DFT results

HSEsol gives tetragonal C1 Sb2 Sc4 (I4/mmm, no. 139) a DOS near E_F (about ±0.2 eV) of 0.712 states/eV per atom.

DFT (r2SCAN) predicts that orthorhombic Hf1 Rh5 (Cmmm, no. 65) (-1% biaxial strain in the (001) plane) has a DOS near E_F (about ±0.2 eV) of 1.070 states/eV per atom, an energy relative to the unstrained structure of 3.433 meV/atom and an average in-plane stress (tensile positive) of -3.891 GPa.

HISS gives hexagonal Cd3 Ru2 Y1 (P6/mmm, no. 191) (at 20 GPa) a DOS near E_F (about ±0.2 eV) of 0.631 states/eV per atom.

DFT (r2SCAN) predicts that Ti2CuAl2 (R3m) (+2% uniaxial strain along [0001]) has a DOS near E_F (about ±0.2 eV) of 0.729 states/eV per atom, an energy relative to the unstrained structure of 4.609 meV/atom and a uniaxial tensile stress (negative in compression) of 4.455 GPa.

DFT-LDA gives orthorhombic perovskite strontium molybdate(IV) (Imma, no. 74) (+1.5% uniaxial strain along [001], other dimensions held) (remark: doubtful) a DOS near E_F (about ±0.2 eV) of 0.394 states/eV per atom.

r²SCAN+rVV10 predicts that ScCo2Ga4 (R-3m) has a DOS near E_F (about ±0.2 eV) of 0.528 states/eV per atom.

SCAN+rVV10 gives cubic Ca1 Cr1 O3 (Pm-3m, no. 221) (remark: not the ground state) a DOS near E_F (about ±0.2 eV) of 0.754 states/eV per atom, an electron spin polarization in an energy window around E_F of 100 % and a largest on-site spin moment of 1.935 Bohr magnetons. Experimentally, Ca1 Cr1 O3 (perovskite, Pnma) has an ordered moment of 1.2 μB (for Cr, quoted experimental value).

DFT (PBEsol) gives hcp Sn (P63/mmc) a DOS near E_F (about ±0.2 eV) of 0.498 states/eV per atom, a mean Fermi speed of 12.78 10⁵ m/s and an energy relative to the diamond cubic phase of -7.63 meV/atom.

DFT (PBEsol) predicts that orthorhombic C2 Ge1 Si7 (Imm2, no. 44) (at 6 GPa) has a DOS near E_F (about ±0.2 eV) of 0.228 states/eV per atom.

LDA+SOC predicts that BaCa2Zn2Ga2 (R-3m) has a DOS near E_F (about ±0.2 eV) of 0.491 states/eV per atom.

DFT-LDA gives FeB-type manganese monoboride (-0.75% biaxial strain in the (010) plane) a DOS near E_F (about ±0.2 eV) of 0.777 states/eV per atom, an electron spin polarization in an energy window around E_F of 31.19 % and a largest on-site spin moment of 1.682 Bohr magnetons.

OFR2 predicts that tetragonal Hf1 Mo1 Si4 Ti4 (P4/m, no. 83) has a DOS near E_F (about ±0.2 eV) of 0.470 states/eV per atom.